Computed values

Formula, Space group, measured, Functional, Remark, Bulk over shear modulus, Longitudinal sound speed [km/s], Transverse sound speed [km/s], Mean sound speed [km/s], Debye temperature [K], Minimum lattice thermal conductivity [W/(m K)]
ScAgAuIn, F-43m, -, DFT (r2SCAN), "metallic, and in good metals electrons carry most of the heat", 3.79, 3.79, 1.67, 1.89, 210, 0.56
UAsP, P4/nmm, -, DFT (r2SCAN), "metallic, and in good metals electrons carry most of the heat", 1.39, 4.35, 2.64, 2.92, 317, 0.71
NiMn(PO4)2, R3, -, r²SCAN+U, -, 1.88, 7.85, 4.38, 4.88, 645, 1.8
Cr2Co21B6, Fm-3m, -, DFT (r2SCAN), "metallic, and in good metals electrons carry most of the heat", 2.24, 6.38, 3.38, 3.77, 527, 1.6
TiMnCoGa, F-43m, -, DFT (r2SCAN), "metallic, and in good metals electrons carry most of the heat", 2.60, 5.27, 2.66, 2.98, 372, 1.0
CaLaRh2Al4, Amm2, -, DFT (r2SCAN), "metallic, and in good metals electrons carry most of the heat", 1.80, 4.99, 2.82, 3.13, 343, 0.80
LaPt3Si, I4mm, "LaPt3Si (tetragonal CePt3B-type, P4mm): Debye temperature = 255 K (calorimetric, specific heat)", DFT (r2SCAN), "metallic, and in good metals electrons carry most of the heat", 2.86, 4.22, 2.06, 2.31, 260, 0.66
AgFeCr4Se8, F-43m, -, DFT (r2SCAN), -, 2.63, 4.47, 2.25, 2.52, 271, 0.65
Li5NCl2, R-3m, -, DFT (r2SCAN), -, 1.35, 6.60, 4.03, 4.45, 556, 1.4
BaNd2ZnS5, I4/mcm, -, DFT (r2SCAN), -, 1.81, 4.79, 2.70, 3.00, 312, 0.69
SrAl2TeO6, C2/c, -, DFT (r2SCAN), -, 1.61, 5.64, 3.29, 3.65, 451, 1.2
Sc6Mg5Ge, Cmmm, -, DFT (r2SCAN), "metallic, and in good metals electrons carry most of the heat", 1.77, 5.83, 3.31, 3.68, 390, 0.88
HfNbMoAl, F-43m, -, DFT (r2SCAN), "metallic, and in good metals electrons carry most of the heat", 3.23, 5.06, 2.37, 2.67, 305, 0.81
Mg4GaGe3, Pmm2, -, DFT (r2SCAN), "metallic, and in good metals electrons carry most of the heat", 2.84, 4.65, 2.28, 2.56, 282, 0.70
Ni2Pd3Pt, C2/m, -, DFT (r2SCAN), "metallic, and in good metals electrons carry most of the heat", 2.72, 4.71, 2.34, 2.63, 326, 0.91
Zr3Pd2CuAl3, P-62m, -, DFT (r2SCAN), "metallic, and in good metals electrons carry most of the heat", 2.94, 5.52, 2.67, 3.00, 345, 0.90
Mn5Al2B2, Cmce, -, DFT (r2SCAN), "metallic, and in good metals electrons carry most of the heat", 1.34, 6.57, 4.02, 4.44, 587, 1.6
Nb4Co5Sb5, I-4, "Nb0.8CoSb (alloy, F-43m): mean speed of sound = 3.312 km/s (98% dense, 295 K, normal and shear ultrasonic measurements), Debye temperature = 385 K (98% dense, from elastic constants, tabulated with the ultrasonic sound velocity)", DFT (r2SCAN), -, 1.83, 5.62, 3.16, 3.52, 398, 0.96
ZrPd2Au6, C2/m, -, DFT (r2SCAN), "metallic, and in good metals electrons carry most of the heat", 4.01, 3.63, 1.57, 1.77, 204, 0.56
Y2Cu2O2SeS, P4mm, -, DFT (r2SCAN), -, 2.31, 5.03, 2.64, 2.95, 350, 0.91
Cu2MgSiS4, I-42m, -, DFT (r2SCAN), -, 2.52, 6.02, 3.07, 3.44, 386, 0.96
SrMnRhO6, P312, -, DFT (r2SCAN), -, 2.36, 5.92, 3.08, 3.45, 435, 1.2
Sc2RuAu, P4/mmm, -, DFT (r2SCAN), "metallic, and in good metals electrons carry most of the heat", 2.67, 4.67, 2.33, 2.62, 299, 0.76
NiCr2O4, Ima2, -, r²SCAN+U, -, 2.97, 7.32, 3.53, 3.96, 542, 1.7
Mn2RuIr9, P4/mmm, -, DFT (r2SCAN), "metallic, and in good metals electrons carry most of the heat", 1.58, 5.46, 3.20, 3.55, 439, 1.1
Y5PTe4, I4/mmm, -, r²SCAN+rVV10, "metallic, and in good metals electrons carry most of the heat", 1.78, 4.47, 2.53, 2.81, 277, 0.58
Y2(SO4)3, C2/c, -, DFT (r2SCAN), -, 1.97, 5.83, 3.21, 3.57, 450, 1.2
Ba3Pt4As4, Immm, -, DFT (r2SCAN), "metallic, and in good metals electrons carry most of the heat", 2.25, 3.73, 1.97, 2.21, 228, 0.51
InAlSe2, I4/mcm, -, r²SCAN+rVV10, -, 1.42, 3.85, 2.32, 2.56, 261, 0.55
TiRuRhAl, F-43m, -, DFT (r2SCAN), -, 1.69, 6.97, 4.01, 4.45, 552, 1.4
SrY3Al8, R3m, -, DFT (r2SCAN), "metallic, and in good metals electrons carry most of the heat", 1.33, 6.33, 3.88, 4.28, 463, 1.0
C12H17NOZn, P-1, -, r²SCAN+rVV10, -, 2.03, 3.46, 1.89, 2.10, 304, 0.95